{"compound": "SiGe2", "space_group": "P-6m2", "method": "PET-MAD-S 1.6 (machine-learned potential)", "volume [Å³ per atom]": 22}
{"compound": "ordered Zr0.5Ti0.5O2", "space_group": "P2_1/m", "system": "at 15 GPa", "method": "PET-OMat-S (machine-learned potential)", "volume [Å³ per atom]": 10}
{"compound": "MnZrO3", "space_group": "R3c", "system": "-3% biaxial strain in the (0001) plane", "method": "DFT-PBE", "volume [Å³ per atom]": 12}
{"compound": "face-centered cubic Ag", "system": "at 7.5 GPa", "measured": "Ag (Fm-3m) at ambient pressure: volume 17.05 Å³/atom (293 K, diffraction)", "method": "DFT-PBE", "volume [Å³ per atom]": 17}
{"compound": "B13Ge2", "space_group": "R-3m", "method": "RPBE", "volume [Å³ per atom]": 10}
{"compound": "In3PSb2", "space_group": "I4/mmm", "system": "at 3 GPa", "method": "DFT (LDA)", "volume [Å³ per atom]": 24}
{"compound": "ordered Sc0.75Al0.25N", "space_group": "C2/m", "method": "MACE-MPA-0 (machine-learned potential)", "volume [Å³ per atom]": 11}
{"compound": "Ca2VRuO6", "space_group": "P2_1/c", "method": "PBE+U", "volume [Å³ per atom]": 11}
{"compound": "W2Mo2S7Te", "space_group": "P3m1", "system": "+1.5% biaxial strain in the (0001) plane", "method": "PBE+D3(BJ)", "volume [Å³ per atom]": 19}
{"compound": "Al3As2Sb", "space_group": "Cm", "system": "+1% biaxial strain in the (001) plane", "method": "PET-MAD-S 1.6 (machine-learned potential)", "volume [Å³ per atom]": 25}
{"compound": "SnSi5C6", "space_group": "P3m1", "system": "at 5 GPa", "method": "GFN1-xTB (tight binding)", "volume [Å³ per atom]": 11}
{"compound": "Sn3GeSi2N8", "space_group": "Pm", "system": "+1.5% biaxial strain in the (100) plane", "method": "PET-OMAD-S+D3(BJ) (machine-learned potential)", "volume [Å³ per atom]": 13}
{"compound": "WTeSO9", "space_group": "P3m1", "method": "DFT-PBE", "volume [Å³ per atom]": 12}
{"compound": "Pb3SeTe2", "space_group": "P-3m1", "method": "DFT-PBE", "volume [Å³ per atom]": 34}
{"compound": "WMoAl10", "space_group": "P312", "method": "EAM (force field)", "volume [Å³ per atom]": 17}
{"compound": "NaCl-type LiH", "system": "-1% biaxial strain in the (001) plane", "measured": "unstrained LiH (Fm-3m): volume 8.16 Å³/atom (diffraction)", "method": "PET-OMAD-S (machine-learned potential)", "volume [Å³ per atom]": 8}